BaHfN2 (P4/nmm) by QSGW with the vertex => band gap by QSGW with the vertex 2.77 eV, least direct gap by QSGW with the vertex 2.90 eV; vs experiment: band gap = 2.17 eV (polycrystal, optical absorption edge), smallest direct gap = 2.18 eV (298 K, diffuse reflectance)
Tl2GeTeO6 (R3, rhombohedral) by r²SCAN+rVV10 => shear modulus 29 GPa, Young's modulus 70 GPa
AlGeO3 (0001) surface (P-31m, trigonal) by band alignment in G0W0 (on r²SCAN's bands) => ionisation energy by G0W0 at the most stable face 8.03 eV, electron affinity by G0W0 at the most stable face 1.69 eV
Zr7N8 (P-1), interstitial Cu by r2SCAN => binding energy of one added Cu atom -1.09 eV, volume that one added Cu atom takes up 1.8 Å³, change of the cell's net moment with one Cu atom added 0.00 μB